Computed values

Compound	Symmetry	Functional	Average volume per atom [A^3/atom]	experimental value
Mg2HfS4	P4122	r2SCAN	21.4	-
orthorhombic Ca3Zn2Si3	Cmcm	r2SCAN	21.8	-
tetragonal CuBe2GaS4	I-42m	r2SCAN	16.4	-
orthorhombic MgGaSi	Pnma	r2SCAN	17.9	-
monoclinic Nd3Pt7Sb4	C2/m	r2SCAN	20.9	volume = 20.31 Å³/atom (diffraction)
triclinic Ra2Rh3O8	P-1	r2SCAN	15.3	-
orthorhombic ScCo2SiC	Cmcm	r2SCAN	11.9	-
monoclinic BaTeSe2	P2/m	r2SCAN+rVV10	30.2	-
monoclinic La6Rh2N	P21/c	r2SCAN	27.9	-
L10 PdZn	P4/mmm	r2SCAN	13.9	volume = 14.06 Å³/atom (diffraction)
orthorhombic Rb2ZnTiS4	Fddd	r2SCAN+rVV10	27.7	-
monoclinic TlCeI4	C2/m	r2SCAN+rVV10	45.4	-
tetragonal Sr2Pd4BiSb3	P-4m2	r2SCAN	23.9	-
monoclinic CeTiF7	P21	r2SCAN+U	15.6	-
hexagonal LuMn6Sn6	P6/mmm	r2SCAN	19.0	-
orthorhombic La3ScSe6	Pnnm	r2SCAN+rVV10	26.4	-
tetragonal Sr2Mg5As3N2	I4/mmm	r2SCAN	18.8	-
trigonal Zr3GaCN	P-3m1	r2SCAN	15.2	-
Ni2Ga	P-3m1	r2SCAN	11.4	-
Sc2PdS	Cmcm	r2SCAN	18.4	-
orthorhombic ScMg2Ag2	Cmmm	r2SCAN	20.8	-
orthorhombic Sn3SeS2	Immm	r2SCAN+rVV10	25.0	-
Cu4FeSe4	I-42m	r2SCAN	19.2	-
orthorhombic CaFe2Al3	Cmcm	r2SCAN	17.6	-
rhombohedral NaBi2USe6	R3	r2SCAN+rVV10	29.4	-
orthorhombic Hf7AuC5	Cmcm	r2SCAN	14.4	-
monoclinic C7H13IO5	C2	r2SCAN+rVV10	9.4	-
trigonal RbHoMgCl6	P-31c	r2SCAN+rVV10	30.3	-
rhombohedral Tl3Ce3NpS8	R-3m	r2SCAN+rVV10	29.5	-
PrPtSb	P63mc	r2SCAN	24.9	-
MgHfCuZn	F-43m	r2SCAN	16.3	-
Ta3Nb4Ru	P4/mmm	r2SCAN	17.4	-